Computed values

crystal; symmetry; system; method; remark; result; experiment
MnNi3Ga2; P-3m1; -; r²SCAN+rVV10; -; net magnetic moment 0.77 μB per atom; -
ZrSe2; R-3m; at 2 GPa; r²SCAN0; -; computed smallest direct gap 2.616 eV; ZrSe2 (P-3m1) at ambient pressure: smallest direct gap 1.61 eV
Na3In2GaO6; C2/m; -; r2SCAN; -; lowest optical phonon at the zone centre (negative if imaginary) 86.64 cm⁻¹; -
PbHgZn2S4; R3m; on the lattice of CdHgZn2S4; PBEsol; without LO-TO splitting; highest zone-center phonon frequency 365 cm⁻¹; -